DFT results

compound	space group	system	theory	remark	result	expt.
cadmium(II) telluride	-	uniaxially strained by +3% along [001], zero transverse strain	RS-DDH	-	calculated smallest direct gap 1.131 eV	unstrained CdTe (F-43m): band gap 1.44 eV (298 K)
ordered Cs0.75Rb0.25Br	Cmmm	uniaxially strained by +3% along [001], zero transverse strain	LDA	-	calculated smallest direct gap 3.819 eV	-
K3Ag3P2 (potassium silver phosphide)	R-3m	-	GAM	-	calculated smallest direct gap 1.479 eV	-
antiperovskite Sr3NSb	Pm-3m	-2% biaxial strain in the (001) plane	MS2	-	calculated smallest direct gap 0.282 eV	unstrained Sr3NSb (Pm-3m): band gap 1.15 eV (powder, diffuse reflectance)
ordered In0.5Al0.5N	R-3m	biaxial ε∥ = -0.8%, (11-20) plane	GLLB-SC	-	calculated smallest direct gap 3.682 eV	In0.5Al0.5N (alloy, wurtzite, P63mc): optical gap 2.56 eV (film, sputtered on sapphire, degenerate n-type 10^20-10^21 cm-3, Burstein-Moss shifted)
AlB2N3	P3m1	[11-20] axis strained uniaxially by -0.5%	optPBE-vdW	-	calculated smallest direct gap 4.355 eV	-
wurtzite magnesium telluride	-	-	r2SCAN0	-	calculated smallest direct gap 4.341 eV	band gap 3.49 eV (β, wurtzite, direct)
In2SnS5 (indium tin sulfide)	P1	-	HSE06	-	calculated smallest direct gap 2.498 eV	-
Zn4CdS2Te3	R3m	biaxial ε∥ = +0.8%, (10-10) plane	HSE06	-	calculated smallest direct gap 1.258 eV; energy relative to the unstrained cell 1.004 meV/atom; mean in-plane stress, positive in tension 0.756 GPa	-
beta-trilithium antimonide	-	biaxial ε∥ = +1%, (001) plane	LDA+SOC	-	calculated smallest direct gap 1.976 eV	Li3Sb (Fm-3m): smallest direct gap 3.1 eV (film, optical)
GaAlN2	P-4m2	+0.8% biaxial strain in the (001) plane	QSGW	doubtful: the differences between the cells may be largely numerical noise or rounding	calculated smallest direct gap 4.904 eV	-
Ga2SSe2	Imm2	-	LDA	-	calculated smallest direct gap 1.202 eV	-
KY2NbO6 (potassium yttrium niobium oxide)	R3	-	OFR2	-	calculated smallest direct gap 3.865 eV	-
BiSc3Te6 (bismuth scandium telluride)	R3m	-	SCAN0	-	calculated smallest direct gap 2.230 eV	-
MgGeP2	I-42d	-2% biaxial strain in the (100) plane	r2SCAN	-	calculated smallest direct gap 1.586 eV	unstrained MgGeP2 (sphalerite, F-43m): band gap 2.0 eV
BiCaS2Br	C2/m	biaxial ε∥ = +1%, (010) plane	RS-DDH+SOC	-	calculated smallest direct gap 2.705 eV	-
wurtzite cadmium monosulfide	-	[0001] axis strained uniaxially by -1%	AM05	-	calculated smallest direct gap 1.219 eV	unstrained CdS (greenockite, P63mc): band gap 2.4 eV
chalcopyrite ZnSiP2	I-42d	at 10 GPa	r2SCAN	-	calculated smallest direct gap 1.340 eV	ZnSiP2 (chalcopyrite, I-42d) at ambient pressure: smallest direct gap 2.96 eV (298 K, at Gamma)
cadmium metastannate	R3c	-	PBE0-1/3	-	calculated smallest direct gap 3.985 eV	CdSnO3 (Pnma): optical gap 3.0 eV (at an unstated temperature)
CsAlS2 (cesium aluminum sulfide)	Ama2	-	RS-DDH	-	calculated smallest direct gap 5.595 eV	-
AlIn5P4As2	P3m1	-	PBEsol	doubtful: the gap is so narrow that the bands may be crossed or inverted	calculated smallest direct gap 0.139 eV	-
Cu3AgCl4 (copper silver chloride)	I-42m	-	OFR2	-	calculated smallest direct gap 0.446 eV	-
Ca2PbBr6 (calcium lead bromide)	C2/m	-	RS-DDH+SOC	-	calculated smallest direct gap 4.639 eV	-
RaBi2O6 (radium bismuth oxide)	P-31m	-	TASK	-	calculated smallest direct gap 2.322 eV	-